HSEsol predicts that LaPtSn [P-6m2] has a volume per atom of 24.1 Å³ per atom. Experimentally, LaPtSn (Pnma) has a volume of 23.63 Å³/atom (diffraction).

DFT (PBEsol) predicts that AuBaInPt [R3m] has a volume per atom of 25.8 Å³ per atom.

rSCAN gives GaGePt [F-43m] a volume per atom of 17.7 Å³ per atom.

SevenNet-0 (machine-learned potential) predicts that GaIn<sub>3</sub>P<sub>4</sub> [Pm] has a volume per atom of 24.9 Å³ per atom.

MACE-MPA-0 (machine-learned potential) predicts that SrCaGaSbO6 [I-4] has a volume per atom of 12.4 Å³ per atom.

MS2 predicts that AlAsBN [R3m] (-1% biaxial strain in the (11-20) plane) has a volume per atom of 12.1 Å³ per atom.

DFT-LDA predicts that Mg3CdSSeTe2 [Cm] has a volume per atom of 28.6 Å³ per atom.

SOGGA gives IrGaS [Pmn21] a volume per atom of 15.7 Å³ per atom.

r2SCAN meta-GGA predicts that Al<sub>2</sub>CoCu [Imm2] has a volume per atom of 12.2 Å³ per atom.

r2SCAN meta-GGA predicts that AlN<sub>7</sub>Sc<sub>6</sub> [Immm] (+1.6% biaxial strain in the (001) plane) has a volume per atom of 11.3 Å³ per atom.

DFT (PBEsol) predicts that Ga<sub>3</sub>N<sub>2</sub>P [Cmc2<sub>1</sub>] has a volume per atom of 13.8 Å³ per atom.

MS1 gives BaCs<sub>2</sub>Sn<sub>2</sub>Te<sub>4</sub> [C2/m] a volume per atom of 43.9 Å³ per atom.

DFT (PBEsol) predicts that CdPbS<sub>2</sub> [Pmn2<sub>1</sub>] (at 1 GPa) has a volume per atom of 22.5 Å³ per atom.

r2SCAN meta-GGA predicts that Cu<sub>3</sub>GaY<sub>2</sub> [Cm] has a volume per atom of 18.2 Å³ per atom.

MS2 gives Al<sub>6</sub>AsP<sub>5</sub> [P3m1] (at 1.5 GPa) a volume per atom of 20.5 Å³ per atom.

r²SCAN+rVV10 predicts that Hf<sub>3</sub>Se<sub>5</sub>Te [P3m1] has a volume per atom of 26.1 Å³ per atom.

DFT (PBEsol) gives AlAsGaP [R3m] a volume per atom of 21.5 Å³ per atom.

r²SCAN+rVV10 gives Ag<sub>2</sub>AuRbS<sub>2</sub> [C2/m] a volume per atom of 26.5 Å³ per atom.

MACE-MPA-0 (machine-learned potential) predicts that Hf<sub>3</sub>S<sub>8</sub>Sr<sub>2</sub> [C2/m] has a volume per atom of 25.8 Å³ per atom.

r2SCAN meta-GGA predicts that CdSeTe<sub>2</sub>Zn<sub>2</sub> [P2] (+1.2% uniaxial strain along [010]) has a volume per atom of 25.9 Å³ per atom.

HSE06 hybrid DFT gives KLiS<sub>2</sub>Sn [C2/m] (at 2 GPa) a volume per atom of 24.5 Å³ per atom.

r2SCAN meta-GGA predicts that Ba<sub>3</sub>In<sub>2</sub>O<sub>6</sub> [I4/mmm] (-1% uniaxial strain along [110]) has a volume per atom of 17.3 Å³ per atom. As measured, unstrained Ba3In2O6 (I4/mmm) has a volume of 17.33 Å³/atom (diffraction).

r2SCAN meta-GGA gives TiTaGaC [P-3m1] (+3% biaxial strain in the (0001) plane) a volume per atom of 14.4 Å³ per atom.

r2SCAN meta-GGA predicts that half-Heusler TiIrSb [F-43m] has a volume per atom of 19.3 Å³ per atom.